formula; symmetry; case; functional; remark; result; measured
La3RuSn; -; film with its surfaces parallel to the (010) planes, about 7 Å thick, orientation given in the ordered crystal's axes, with lutetium in place of the outermost lanthanum; LDA; -; WF 3.3 eV; -
Ni2MnGa(100); I4/mmm, No. 139; 7.5 Å thick film; LDA; -; "density of states N(E) averaged over approximately E_F ± 0.2 eV 0.760 states/eV per atom; spin polarization ratio near the Fermi energy -16.72 %; maximum local spin moment 3.682 μ_B"; -
RbScTl2I6; R3, No. 146; Mg on the Tl site (Mg_Tl) (site 1 of 2), 1 out of 6; PBEsol; -; "total spin moment per cell 1 μ_B; maximum local spin moment 0.413 μ_B"; -
PdNiCu(110); I4mm, No. 107; 7.5 Å thick film; PBEsol; -; E_surf 2.0 J m⁻²; -
MgZr3Pt2PdIn2; Amm2; (010) surface, 19.6 Å film; r2SCAN; -; "mean nearest-neighbor separation 2.717 Å; film thickness t from the outermost nuclear positions 17.89 Å; shortest interatomic distance 2.588 Å"; -
K2LiInAs2; Cmce, No. 64; -; r2SCAN; -; V/N 27 Å³ per atom; volume 26.55 Å³/atom (diffraction)
MgMnGe(100); P4/nmm, No. 129; 9.6 Å thick film; PBEsol; -; net spin moment 0.8 μ_B/atom; -
Sr2Rh3PtGa4; P-4m2, No. 115; neutral Pt-on-Ga antisite defect (Pt_Ga) (site 2 of 3), calculated in a cell of 30 atoms; HSE06; -; density of states N(E) averaged over approximately E_F ± 0.4 eV 0.313 states/eV per atom; -
K2HgSeTe(100); P2_1/m, No. 11; 15.9 Å thick film; PBEsol; -; CBM depth below vacuum 2.9 eV; -
Hf3ZrO8; Pm; -; MACE-MPA-0 (machine-learned potential); -; "v_t (polycrystal) 2.850 km s⁻¹; Debye temperature from elastic constants 438.5 K"; -
Ag; Fm-3m; (311) surface, 8.6 Å film; r2SCAN; -; density of states N(E) averaged over approximately E_F ± 0.2 eV 0.303 states/eV per atom; -
AlP3(10-11); R-3m, No. 166; 10.2 Å thick film; LDA; -; calculated minimum vertical band gap 1.023 eV; -
Sc3Rh2Al(110); P4/mmm, No. 123; 6.8 Å thick film; HISS; -; calculated band gap 0.0 eV; -
VMnFeCo(110); F-43m, No. 216; 8.0 Å thick film; r2SCAN; doubtful; "mean nearest-neighbor separation 2.461 Å; film thickness t from the outermost nuclear positions 6.312 Å; shortest interatomic distance 2.419 Å"; -
CdZn3S3Te; Cm, No. 8; -; r2SCAN; -; "cell length a 14.99 Å; b-axis lattice constant 3.987 Å; length of lattice vector c 6.950 Å"; -
dilithium metasilicate; Cmc2_1, No. 36; neutral O vacancy (V_O) (4-fold site), calculated in a cell of 36 atoms; HSE06@PBE; -; "calculated maximum bandgap in the neighbourhood of the Fermi energy 5.287 eV; calculated occupied-unoccupied gap 5.287 eV"; -
HfTaSe2Te2; P2/m, No. 10; Lu on the Hf site (Lu_Hf), 1 out of 4; HISS; -; density of states N(E) averaged over approximately E_F ± 0.4 eV 0.290 states/eV per atom; -
γ-GeSe; P63mc; -; r2SCAN+rVV10; -; "cell length a 3.751 Å; length of lattice vector c 15.58 Å"; GeSe (P63mc): a = 3.73 Å (nanostructure, electron diffraction and STEM)
CsMo3S3; P63/m; (0001) surface, 4.4 Å film; HSE06; -; calculated band gap 0.8 eV; -
Cs3RbGd4Se8; R-3m, No. 166; -; PET-OMat-S (machine-learned potential); -; Debye temperature from elastic constants 197.7 K; -
InGaS3; Cc, No. 9; -; WC; -; V/N 23 Å³ per atom; -
La2Cu2GeSn; P-6m2, No. 187; As on the Ge site (As_Ge), 1 out of 4; r2SCAN; -; "cell length a 4.428 Å; length of lattice vector c 8.334 Å; average distance from the impurity site to the 3 nearest atoms 2.610 Å; volume change per atom -0.215 %"; -
Ir2I5Br; Cm; -; rVV10; -; "arithmetic mean of the Voigt and Reuss shear moduli 12.41 GPa; E_VRH 31.85 GPa; frequency of the highest optical mode at Γ in the computed cell 179.2 cm-1; mixing energy relative to IrI3 and IrBr3 in the C2/m structure 4.066 meV atom⁻¹; Poisson's ratio (Voigt–Reuss–Hill average) 0.283"; -
HfTaTi2Se8; Cm, No. 8; neutral H at an interstitial site (H_i), calculated in a cell of 36 atoms; BEEF-vdW; -; density of states N(E) averaged over approximately E_F ± 0.4 eV 0.426 states/eV per atom; -